Computed values

Nd2O3 (space group P-3m1) by r2SCAN => volume 15.5 Å³/atom; vs measured: Nd2O3 (P321): volume = 15.35 Å³/atom (diffraction)
tetragonal PrNaK₂As₂ (space group P4̄m2) by r2SCAN => volume 32.4 Å³/atom
RbEuO2 (space group R-3m) by r2SCAN => volume 18.0 Å³/atom; vs measured: volume = 17.98 Å³/atom (diffraction)
tetragonal Ca₂MgSi₂O₇ (dicalcium magnesium disilicate) (space group P4̄2₁m) by HSE06 => volume 12.8 Å³/atom; vs measured: volume = 12.81 Å³/atom (diffraction)
tetragonal AlCd₂LiS₄ (space group I4̄2m) by HSE06 => volume 22.6 Å³/atom
orthorhombic HfMnCsAsS₂ (space group Cmcm) by HSE06 => volume 26.6 Å³/atom
tetragonal CdCs₂IBr₃ (space group I4mm) by r2SCAN+rVV10 => volume 39.7 Å³/atom
UNb3B6 (space group Amm2) by PBE => volume 12.0 Å³/atom
monoclinic FeBi₂LiS₅ (space group C2/m) by r2SCAN => volume 21.6 Å³/atom
LaI9 (space group R-3c) by r2SCAN+rVV10 => volume 47.9 Å³/atom
hexagonal Rh₃Y₂Ge (space group P6₃/mmc) by r2SCAN => volume 17.6 Å³/atom
rhombohedral MoNaO₂ (space group R3̄m) by r2SCAN+rVV10 => volume 10.4 Å³/atom